DFT results

| Crystal | Symmetry | System | Method | Calculated minimum vertical band gap [eV] | measured |
|---|---|---|---|---|---|
| 2H-AlN | - | +0.75% isotropic strain within the (0001) plane | GW (G₀W₀@PBE) | 5.329 | unstrained AlN (adamantine, P63mc): band gap = 6.2 eV (300 K) |
| Hg2SnSe4 | I-4 | -3% biaxial strain in the (001) plane, other dimensions held | DFT-PBE | 0.157 | - |
| CdMg3S2Se2 | P3m1 | - | DFT-PBE | 2.058 | - |
| demicheleite-(Cl) (BiSCl) | - | - | DFT-r2SCAN | 2.172 | band gap = 1.89 eV (experimental value quoted from Springer Materials) |
| normal spinel Mg₂SnO₄ | - | - | DFT-PBE | 1.938 | - |
| Si₂GeO₆ | C2 | +3.6% biaxial strain parallel to (001), zero out-of-plane strain | DFT-PBE | 4.625 | - |
| 4H-SiC | P6₃mc | +2.4% isotropic strain within the (0001) plane | GW (G₀W₀@PBE) | 4.203 | unstrained SiC (3C, F-43m): smallest direct gap = 5.8 eV (X5v-X1c critical point transition, assigned with band calculation, reflectivity) |
| CaCdCl₄ | - | freestanding sheet, uniaxial strain εyy = +3%, y in-plane and ⊥ shortest lattice vector | DFT-HSE06 | 5.475 | - |
| ordered Ge₀.₁₂₅Si₀.₈₇₅ | P4̄3m | -3.6% biaxial strain parallel to (001), zero out-of-plane strain | DFT-HSE06 | 0.846 | - |
| CuPt-ordered InAlP2 | R3m | - | HSE06@PBE | 2.392 | Al0.5In0.5P (alloy, F-43m): smallest direct gap = 2.69 eV (film, 5 K) |
| ScInN2 | R-3m | - | DFT-PBE | 2.593 | - |
| InGaS2 | P-6m2 | -1.5% uniaxial strain along [1-100] | HSE06@PBE | 1.916 | - |